Crystal	Symmetry	System	expt.	Theory	Remark	Calculated energy band gap [eV]
Pd2Sn3U	P6/mmm	-	-	r2SCAN	not the ground state	0.00
AlGaInSb3	Cm	-	-	GW (G0W0 from r²SCAN)	doubtful: the k-mesh, or the interpolation on it, may be too coarse	1.15
Mg2O7Ta2	C2/m	-1.5% uniaxial strain along [100]	-	HSE06	-	5.43
Ag2O6TiW	R3	on the lattice of Ag2HfWO6	-	HSE06	-	3.72
LaMnSi2Ti	I-4m2	-	-	PBEsol	-	0.00
Cl6CsMnY	P312	-	-	HSE06	-	5.49
AsAu3Bi2H3La3	R3	-	-	TASK	-	0.77
GeO8ScSiTa	I-4m2	-	-	r²SCAN+rVV10	-	4.27
CoPd2	C2/m	no spin	-	r2SCAN	-	0.00
Ba2Co3P3	Immm	on the lattice of Ba2Pd3P3	-	PBEsol+DMFT	-	0.00
BiFeGa2O6	R3	on the lattice of BiIn2FeO6	-	evGW@r²SCAN	-	3.53
C16H4Cl4N4	P-1	at 4 GPa	-	HSE06+D3	-	2.25
CH3N3O2S	P-1	at 1.5 GPa	-	r²SCAN+D3(BJ)	-	4.39
ilmenite-type ZnSnO3	R-3	at 10 GPa	ZnSnO3 (R-3) at ambient pressure: optical gap = 3.7 eV (at an unstated temperature, by optical absorption)	PBEsol	-	1.68
MoO6Pb3	C2/m	-	-	HSE12s	-	2.07
B2 InPd	-	+3.6% biaxial strain in the (110) plane, other dimensions held	unstrained InPd (B2, Pm-3m): band gap = 0 eV (a metal, no gap)	LDA	-	0.00
S8Sn2TiV	P2/m	+2% biaxial strain in the (001) plane	-	MS-PBEl	-	0.00
hcp zinc	-	-	band gap = 0 eV (a metal, no gap)	HSE06	-	0.00
calcium stannate (CaSnO3)	R-3	+1.5% shear strain between [0001] and [1-100]	unstrained CaSnO3 (R-3): band gap = 4.4 eV (powder, optical absorption)	LMBJ	-	5.31
Al5Rh2Ti	Cm	-	-	HSE12s	-	0.00
ordered Mg0.5Cd0.5Se	I-42d	-	-	SOGGA	-	1.51
TlInB2O6	R-3	-	-	r2SCAN	-	2.12
RhBiSe	P213	+2% biaxial strain in the (111) plane	-	HSE06	-	0.55
Hf4BP3	Pm-3m	at 3 GPa	-	HSE06	-	0.00
O8Sb2SnSr	C2/m	-	-	rSCAN	-	2.13
PbH3BrClF	Pnma	at 2 GPa	-	HSE06+D3(BJ)	-	3.85
ZnMnGe	P4/nmm	-	-	WC	not the ground state	0.00
AuBr6Cs2H	I4/mmm	-	-	HSE12	-	2.61
CdLi4N2	C2/m	-	-	HSE06	-	1.44
zinc metasilicate (ZnSiO3)	Ibam	-2% uniaxial strain along [001]	-	HSE06	-	5.47
LiH2I	P21/m	-	-	HSE06+D3(BJ)	-	5.79
LuSbY	P4/nmm	-	-	HSE06	-	0.00